According to PBE, a (100) surface slab of manganese vanadium oxide (MnVO4) (film thickness ca. 10 Å, Miller indices {110} in the underlying tetragonal lattice, S substitution at the outermost O positions) has a net moment of 0.7 μB per atom.
At the r²SCAN+rVV10 level, a two-dimensional (2D) nanosheet of S3SeSnV (space group P21/m) (2L) shows a net moment of 0.2 μB per atom.
According to PW91, Co2ZnSn intermetallic (space group P4/mmm) has a net moment of 0.1 μB per atom.
According to WC, Fe7Pd (space group Im-3m) has a net moment of 2.3 μB per atom.
According to PBE, MnCoFe3Ni3 (space group P-4m2) has a net moment of 1.8 μB per atom.
At the PBEsol level, the (110) surface of Ni2Cu3 (space group I4/mmm) (5.3 Å film) shows a net moment of 0.2 μB per atom.
According to PBEsol, the (10-11) surface plane of Fe2Ni intermetallic (space group P-3m1) (5.9 Å thick) has a net moment of 2.0 μB per atom.
At the r2SCAN level, the (1 0 0) surface plane of CoFe intermetallic (space group Cmmm) (9.9 Å thick) shows a net moment of 2.4 μB per atom.
At the PBE level, Ni6AlSi (space group P4/mmm) shows a net moment of 0.1 μB per atom.
According to r2SCAN, Ru4CoNiAl6 intermetallic (space group Cmmm) has a net moment of 0.1 μB per atom.
According to HSE06, AlCl2MnO2 (space group Pmm2) has a net moment of 0.7 μB per atom.
At the PBEsol level, a (10-10) surface slab of CrGeTe2 (thickness t ≈ 11 Å (ordered-cell indices)) shows a net moment of 1.0 μB per atom.
According to PBE, B2C2Ce (space group P4/mbm) has a net moment of 0.1 μB per atom.
According to PW91, a (0001) film of Re3Ni (about 9 Å thick, with Co for the outermost Ni) has a net moment of 0.1 μB per atom.
At the LDA level, the (010) surface of MnNiP (space group Pnma) (3.4 Å film) shows a net moment of 1.0 μB per atom.
According to PBE, a (001) surface slab of IrCo intermetallic (approx. thickness: 9 Å, orientation: {311} (parent cubic basis)) has a net moment of 0.8 μB per atom.
At the PBEsol level, the (11-20) surface plane of PdNi intermetallic (space group R-3m) (4.0 Å thick) shows a net moment of 0.6 μB per atom.
According to PBE, a Co(1 1 1) slab (space group Fm-3m) (12.0 Å thick) has a net moment of 1.7 μB per atom.
According to PBE, WFeCo2P2 (space group Pmn21) has a net moment of 0.4 μB per atom.
According to PBE, the (0 0 1) surface plane of manganese selenide (MnSe) (space group Fm-3m) (10.2 Å thick) has a net moment of 2.1 μB per atom.
At the vdW-DF-cx level, CdI2-type CoO2 shows a net moment of 0.2 μB per atom.
At the PBE level, L12 Ni3Pd (space group Pm-3m) shows a net moment of 0.6 μB per atom. Experimentally, Ni0.75Pd0.25 (alloy, Fm-3m) has a saturation moment per atom of 0.59 μB.
At the PBE level, MnFeNi6 intermetallic (space group Fm-3m) shows a net moment of 1.2 μB per atom.
At the vdW-DF-cx level, the (001) surface of FeNi4 (space group Immm) (6.1 Å film) shows a net moment of 1.0 μB per atom.
At the PBE level, iron nickel gallium nitride (Fe2NiGaN) (space group P4/mmm) shows a net moment of 0.8 μB per atom.
According to PW91, B27 BFe has a net moment of 0.6 μB per atom. Measurements on it find a saturation moment per atom of 0.56 μB (BFe type, bulk magnetic measurements).
At the LDA level, PtNi (space group C2/m) shows a net moment of 0.5 μB per atom. As measured, Ni0.5Pt0.5 (alloy, Fm-3m) has a saturation moment per atom of 0.22 μB (average moment per atom).
According to r2SCAN, iron cobalt boride (Fe3CoB2) (space group Fmm2) has a net moment of 1.4 μB per atom.
According to PBEsol, the (11-20) surface plane of rubidium samarium telluride (RbSmTe2) (space group R-3m) (4.6 Å thick) has a net moment of 1.2 μB per atom.
According to PBEsol, a full-Heusler Fe2SnTi(1 1 0) slab (8.4 Å thick) has a net moment of 0.3 μB per atom.
According to PBEsol, a (0001) surface slab of Ru2Ir intermetallic (approx. thickness: 13 Å, orientation: {111} (parent cubic basis), substitution: Co for outermost Ru) has a net moment of 0.6 μB per atom.
According to vdW-DF-C09, a (110) surface slab of manganese nickel silicide (MnNi2Si) (approx. thickness 8 Å, Fe instead of the outermost Mn) has a net moment of 0.9 μB per atom.